First-principles data

rhombohedral CoGeO3 (cobalt metagermanate) (No. 155) | AM05 | net magnetic moment μ: 0.6 μB per atom
cubic perovskite potassium nickel trifluoride | LAK | net magnetic moment μ: 0.0 μB per atom
tetragonal Hf3FeCo2 (No. 123) | GGA-PBEsol (remark: doubtful) | net magnetic moment μ: 0.2 μB per atom
tetragonal SmIn2O4Cl (No. 123) | r²SCAN | net magnetic moment μ: 0.6 μB per atom
monoclinic Fe3CoPd4 (No. 12) | r²SCAN | net magnetic moment μ: 1.6 μB per atom
triclinic C10H2CuF12O4 (No. 2) | optB86b-vdW | net magnetic moment μ: 0.0 μB per atom
cubic HfMnAuRh (No. 216), lattice fixed to that of HfMnIrRh | r²SCAN | net magnetic moment μ: 1.2 μB per atom
cubic NbFe4Co (No. 216) | r²SCAN | net magnetic moment μ: 1.7 μB per atom
orthorhombic FeAg3F7 (No. 65), [100]–[001] shear strain: +5.4% | SCAN+rVV10 | net magnetic moment μ: 0.4 μB per atom
monoclinic H4CrO2Cl2 (No. 12), all spins aligned parallel | LDA | net magnetic moment μ: 0.4 μB per atom
hexagonal CrIr3 (No. 194) | GGA-PBEsol | net magnetic moment μ: 0.1 μB per atom
KMnCl3 (Pm-3m), -3% biaxial strain in the (111) plane | r²SCAN | net magnetic moment μ: 0.0 μB per atom
hexagonal Sr2NiPd (No. 194) | HSE | net magnetic moment μ: 0.1 μB per atom
GdF3 (P63/m) | PBEsol+SOC | net magnetic moment μ: 1.7 μB per atom; vs lab value: GdF3 (Pnma): saturation moment per atom = 1.75 μB (powder, 2 K, VSM magnetometry)
monoclinic TaVS4 (No. 12) | r²SCAN+D3(BJ) | net magnetic moment μ: 0.3 μB per atom
tetragonal Sr2Co2O5 (No. 123) | r²SCAN | net magnetic moment μ: 0.7 μB per atom
Eu2Co3RuSi4 (C222), +2% uniaxial strain along [010] | GGA-PBEsol | net magnetic moment μ: 1.4 μB per atom
MnSe (P63/mmc), spins up-up-down-down | HISS | net magnetic moment μ: 0.0 μB per atom
cubic TaNiCo4 (No. 216) | BLYP | net magnetic moment μ: 0.6 μB per atom
cubic TiOsFeAl (No. 216), (001) in-plane biaxial strain of +2.4% | WC | net magnetic moment μ: 0.2 μB per atom
Mn2FeAs (F-43m), +0.5% uniaxial strain along [111] | GGA-PBEsol | net magnetic moment μ: 0.8 μB per atom
orthorhombic Co3Zn2B2 (No. 65), in the ferromagnetic phase | GGA-PBEsol | net magnetic moment μ: 0.2 μB per atom
triclinic V2AgO6 (No. 2) | HLE17 | net magnetic moment μ: 0.1 μB per atom
rhombohedral CoAg (No. 166), (0001) in-plane biaxial strain of +0.8% | HSE (remark: doubtful: the cells may be in different spin or electronic states, so their differences needn't come from the stated change) | net magnetic moment μ: 1.0 μB per atom